Calculated properties

H2O6SnW (R-3) by PET-OMAD-S (machine-learned potential) (remark: without LO-TO splitting) → ω_max(Γ) 1325 cm^-1
zinc-blende Si0.5Ge0.5 (F-43m), [110], [001] shear strain component = +3.38% by PET-OMat-S (machine-learned potential) (remark: without LO-TO splitting) → ω_max(Γ) 404 cm^-1 [measured: Si0.5Ge0.5 (diamond-type random alloy, Fd-3m): highest zone-centre phonon 490 cm⁻¹ (film, 300 K, Raman scattering)]
ordered Cd0.5Hg0.5Te (Pmn2_1) by Stillinger-Weber (force field) (remark: without LO-TO splitting) → ω_max(Γ) 198 cm^-1
AlAuTe2 (R-3m) by PET-OMAD-S (machine-learned potential) (remark: without LO-TO splitting) → ω_max(Γ) 223 cm^-1
AgAuIn2Pt4 (P4/mmm) by PET-OMat-S (machine-learned potential) (remark: without LO-TO splitting) → ω_max(Γ) 168 cm^-1
CaCdS3Zn (P3m1), under biaxial strain of +1% in the (0001) plane by PBE (remark: without LO-TO splitting) → ω_max(Γ) 324 cm^-1
CaF2 (P4_2/mnm) by PBE (remark: without LO-TO splitting) → ω_max(Γ) 413 cm^-1 [measured: CaF2 (fluorite, Fm-3m): highest zone-centre phonon 320 cm⁻¹ (Raman spectroscopy)]
BiSbSe3, 2D sheet by PBEsol (remark: without LO-TO splitting) → ω_max(Γ) 201 cm^-1
Al2Bi3In (P3m1) by r2SCAN (remark: without LO-TO splitting) → ω_max(Γ) 291 cm^-1
wurtzite AsGa, under biaxial strain of +0.75% in the (0001) plane by PET-OMAD-S (machine-learned potential) (remark: without LO-TO splitting) → ω_max(Γ) 250 cm^-1 [measured: AsGa (P63mc): highest zone-centre phonon 267 cm⁻¹ (nanostructure, Raman scattering at room temperature)]
hcp Cu by PBE (remark: without LO-TO splitting) → ω_max(Γ) 261 cm^-1
ZnGeN2 (P3m1), +0.8% uniaxial strain along [11-20] by LDA (remark: without LO-TO splitting) → ω_max(Γ) 784 cm^-1 [measured: unstrained ZnGeN2 (Pna21): highest zone-centre phonon 785.9 cm⁻¹ (single crystal, polarized micro-Raman)]
HfNO2Y (Pmma) by MACE-MPA-0 (machine-learned potential) (remark: without LO-TO splitting) → ω_max(Γ) 913 cm^-1
TiHfCSi (R3m) by PBEsol (remark: without LO-TO splitting) → ω_max(Γ) 618 cm^-1
omega-Ti by PBEsol (remark: without LO-TO splitting) → ω_max(Γ) 226 cm^-1
ordered CdSe0.5Te0.5 (P-4m2), ε_biax = +3% in the (001) plane, all other strains zero by Stillinger-Weber (force field) (remark: without LO-TO splitting) → ω_max(Γ) 231 cm^-1
GeSn2C2 (R3m) by rev-vdW-DF2 (remark: without LO-TO splitting) → ω_max(Γ) 680 cm^-1
HgSTeZn (R3m), at p = 6 GPa by Stillinger-Weber (force field) (remark: without LO-TO splitting) → ω_max(Γ) 426 cm^-1
Na2VNbO6 (Fm-3m) by PBEsol (remark: without LO-TO splitting) → ω_max(Γ) 917 cm^-1
GeSi5 (Imm2), +2% [001] uniaxial strain by Tersoff (force field) (remark: without LO-TO splitting) → ω_max(Γ) 527 cm^-1
CdGeTe4Tl2 (I-42m), +2% [001] uniaxial strain by PET-MAD-S 1.6 (machine-learned potential) (remark: without LO-TO splitting) → ω_max(Γ) 217 cm^-1
B1 AsSc by r2SCAN (remark: without LO-TO splitting) → ω_max(Γ) 234 cm^-1
ordered Mg0.25Zn0.75S (P3m1) by PBEsol (remark: without LO-TO splitting) → ω_max(Γ) 390 cm^-1
BiCuSeO (P4/nmm), -2% biaxial strain in the (110) plane by PBEsol (remark: without LO-TO splitting) → ω_max(Γ) 446 cm^-1